| formula | space group | case | theory | V/N [Å³/atom] | experimental value |
|---|---|---|---|---|---|
| LiEu3N2 | R-3m | - | r2SCAN | 22 | - |
| Li4Ti3O8 | P2 | - | r2SCAN | 9 | - |
| Ba2Fe3O7 | R3m | - | r2SCAN+U | 19 | - |
| KPb2I5 | I4/mcm | - | r2SCAN+rVV10 | 38 | - |
| K2LiVO4 | I-4 | - | r2SCAN | 15 | K2LiVO4 (C2/m): volume 15.24 Å³/atom (diffraction) |
| rubidium aluminium molybdate (RbAlMo2O8) | P-3 | - | r2SCAN | 17 | - |
| Mn4PbSb3 | P-6m2 | - | r2SCAN | 22 | - |
| LiMnNiGe | F-43m | - | PBE | 12 | - |
| Ba2PbHfO6 | R32 | - | HSE06 | 15 | - |
| CsBaSb | F-43m | - | r2SCAN+rVV10 | 52 | - |
| TaFe3B2 | P6/mmm | treated as non-magnetic | PBE | 10 | - |
| (SeCl3)(ClO4) | P-3 | - | r2SCAN+D4 | 20 | - |
| BeFe2O4 | C2 | - | r2SCAN+U | 11 | - |
| Fe2TaGa | Fm-3m | - | r2SCAN | 13 | - |
| LuScCd | P6_3/mmc | - | r2SCAN | 24 | - |
| CdFeO3 | R3 | - | r2SCAN | 11 | - |